First-principles data

crystal, symmetry, system, method, result, expt.
Pb₅SnSe₆, #164, "+3% biaxial strain in the (11-20) plane, other dimensions held", LAK, computed smallest direct gap 0.900 eV, -
cubic TiS2, Fd-3m, -1.6% uniaxial strain along [001], ωB97X, computed smallest direct gap 4.206 eV, -
Mg₃Hg₂SeTe₄, #160, +2% biaxial strain in the (0001) plane, PBEsol, computed smallest direct gap 0.331 eV, -
fcc Ar, -, -, N12-SX, computed smallest direct gap 10.14 eV, band gap 14.2 eV (exciton series limit in absorption and reflection)
GaAlPAs, #8, -, HSE06@PBE, computed smallest direct gap 2.280 eV, -
WO₂Br₂, #123, -, HSE06, computed smallest direct gap 1.000 eV, -
Al₃N₂As, #36, +2.25% biaxial strain in the (001) plane, DD-r2SCANH, computed smallest direct gap 3.189 eV, -
Sn₄HfS₄Se₆, #156, on the lattice of Sn4GeS4Se6, HSE06+D3, computed smallest direct gap 1.811 eV; hole mass (harmonic mean over directions) 0.530 m_e, -
NaBrF₂, #166, -, r2SCAN, computed smallest direct gap 1.946 eV, -
Cd₄Mg₂SeTe₅, #8, on the lattice of Hg4Mg2SeTe5, HSE06, computed smallest direct gap 1.889 eV, -
In2Al6Sb5As3, P3m1, -1% biaxial strain in the (0001) plane, HSE06, computed smallest direct gap 0.387 eV; median energy of the optical transitions 4.356 eV, -
ZrTiSnS6, R3, +2% biaxial strain in the (0001) plane, HSE12s, computed smallest direct gap 1.740 eV, -
MgPb₃S₃Se, #47, -, HSE06, computed smallest direct gap 0.623 eV, -
MgZrTe₂, #194, -, HSE06, computed smallest direct gap 0.676 eV, -
RbLiMoO₄, #159, -0.5% biaxial strain in the (0001) plane, TASK, computed smallest direct gap 5.642 eV, -
Al8P2As4BiSb, I-42m, -, HSE06, computed smallest direct gap 1.484 eV, -